Simulation summary

Pd(O2)Cl2 (P-1)
functional: r2SCAN+rVV10
abs(CQ) for O: 8.82 MHz
max. NQR freq. (O): 2.65 MHz

Rb2Np3HfO12 (R-3m)
functional: r2SCAN+U
magnitude of the Np spin magnetic moment with spin-orbit coupling: 0.95 Bohr magnetons

C13H18N4S (P-1)
functional: r2SCAN+rVV10 shifted to the HSE06 gap
long-wavelength limit of the optical refractive index n∞: 1.74
optical permittivity ε_opt: 3.02
index of refraction at 589 nm: 1.77
long-wavelength birefringence: 0.184
birefringence (λ = 589 nm): 0.206
reciprocal dispersive power: 28

PdAuGa (P-62m)
functional: DFT (r2SCAN)
mean Bader atomic volume of palladium: 16.3 Å³
mean Bader atomic volume of gold: 19.4 Å³
mean Bader atomic volume of gallium: 11.6 Å³

CuSbAsO6 (C2/c)
functional: r2SCAN+U
average copper spin moment with its induced spin polarisation included: 1 Bohr magnetons

ordered W0.5Mo0.5TeSe (P3m1)
functional: hybrid DFT (HSE06)
calculated electronic band gap: 0.63 eV

K4Os2OCl10 (I4/mmm)
functional: r2SCAN+rVV10
n(K 3p) per atom summed over filled states: 6.0
potassium 3p band centre (filled states only, valence band top at zero): -12.81 eV
n(Os 5d) per atom summed over filled states: 6.0
osmium 5d band centre (filled states only, valence band top at zero): -2.96 eV
n(O 2p) per atom summed over filled states: 4.6
oxygen 2p band centre (filled states only, valence band top at zero): -6.90 eV

Mg14ZrZn (P-6m2)
functional: DFT (r2SCAN)
σ_abs/V for a small spherical nanoparticle in water at λ = 400–700 nm: 9.9 μm²/μm³
σ_abs/V for a small spherical nanoparticle in water at λ = 700–1350 nm: 2.3 μm²/μm³

La5Zn2In5 (C2/m)
functional: DFT (r2SCAN)
n(In 5s) per atom summed over filled states: 1.2
In 5s-band center vs. EF (occupied states): -5.38 eV
n(In 5p) per atom summed over filled states: 2.3
In 5p-band center vs. EF (occupied states): -1.67 eV

Y3PuS6 (P21/m)
functional: DFT (r2SCAN)
heat of formation: -2.35 eV atom⁻¹

ordered Ba0.5Sr0.5RuO4 (R-3)
functional: DFT (r2SCAN)
average electron effective mass: 16.00 m0

MgH4C4O6 (C2/c)
functional: DFT (r2SCAN)
average volume per atom: 9.5 Å³/atom
lab value: volume = 9.47 Å³/atom (293 K, diffraction)